DFT results

Cd₂HgZnTe₄ (space group P3m1), P3m1 configuration, 30% heteroatomic pairs
functional: DFT-r2SCAN
crystal density: 6.176 g/cm^3
average nearest-neighbor distance ⟨d_NN⟩: 2.770 Å
unit cell dimension a: 4.549 Å
lattice constant c: 30.04 Å

Sb₂Se₂Te (space group R3̄m), -1% equibiaxial strain in (0001)
functional: PBE+D3(BJ)
E_strain: 1.507 meV per atom
mean in-plane stress (negative in compression): -0.857 GPa

PbHgF3 (space group R3c)
functional: DFT-PBEsol
unit cell dimension a: 6.656 Å
lattice constant c: 13.42 Å
crystal density: 8.994 g/cm^3
average nearest-neighbor distance ⟨d_NN⟩: 2.416 Å

In₄GaAlN₆ (space group Cm), +2% [001] uniaxial strain
functional: DFT-r2SCAN
remark: doubtful: it includes the strain energy of another functional's geometry
E_strain: 2.287 meV per atom

Ge₇Si₅ (space group Cm), -2.4% equibiaxial strain in (001)
functional: GFN1-xTB (tight binding)
E_strain: 11.46 meV per atom
mean in-plane stress (negative in compression): -3.327 GPa

Y₂O₃ (space group R3m)
functional: DFT-PBEsol
remark: without LO-TO splitting
highest optical phonon frequency at Γ: 573 cm-1
observed: Y2O3 (Ia-3): highest zone-centre phonon 592 cm⁻¹ (powder, Raman)

BaSrTi₂O₆ (space group Pm), +2.4% equibiaxial strain in (001)
functional: DFT-r2SCAN
remark: doubtful
hole effective mass m_h* harmonically averaged over directions: 1.264 m₀

Ag₂CuBi (space group P3m1), at 2.5 GPa
functional: DFT-r2SCAN
unit cell dimension a: 3.197 Å
lattice constant c: 8.766 Å
crystal density: 10.45 g/cm^3
average nearest-neighbor distance ⟨d_NN⟩: 2.722 Å
⟨d⟩ from the Bi site to its 12 NNs: 3.110 Å